Simulation summary

| Formula | Symmetry | System | Theory | Remark | Atomic volume [A^3/atom] | observed |
|---|---|---|---|---|---|---|
| WCoGe | P-62m | - | DFT-PBE | - | 13.6 | - |
| LiNbO3-type GaFeO3 | - | - | DFT-r2SCAN | not the ground state | 10.0 | - |
| Ga3AlAs3Sb | P3m1 | - | WC | - | 24.3 | - |
| CaTl2Si2 | P4mm | ε_biax = +0.5% in the (110) plane | DFT-PBE | - | 30.2 | - |
| Cd2SSe | P3m1 | - | PBE+D3(BJ) | - | 27.3 | - |
| Hg2SeTe | R3m | at a pressure of 1.5 GPa | PBE+D3 | - | 31.6 | - |
| Ge2N2O | Cmc21 | - | DFT-PBEsol | - | 14.0 | volume = 13.68 Å³/atom (diffraction) |
| SnGe2N4 | Pm | - | MACE-MPA-0 (machine-learned potential) | - | 14.1 | - |
| lonsdaleite Si | - | - | GFN1-xTB (tight binding) | - | 22.0 | Si (Fd-3m): volume = 20.02 Å³/atom (298 K, diffraction) |
| matlockite PbFCl | - | ε_biax = -0.75% in the (001) plane | CHGNet 0.3.0 (machine-learned potential) | - | 20.9 | unstrained PbFCl (P4/nmm): volume = 20.40 Å³/atom (diffraction) |
| KTlTeF6 | P42/mmc | at 3 GPa | DFT (LDA) | - | 14.9 | - |
| PbGeBr6 | P312 | - | SevenNet-l3i5+D3(BJ) (machine-learned potential) | - | 33.7 | - |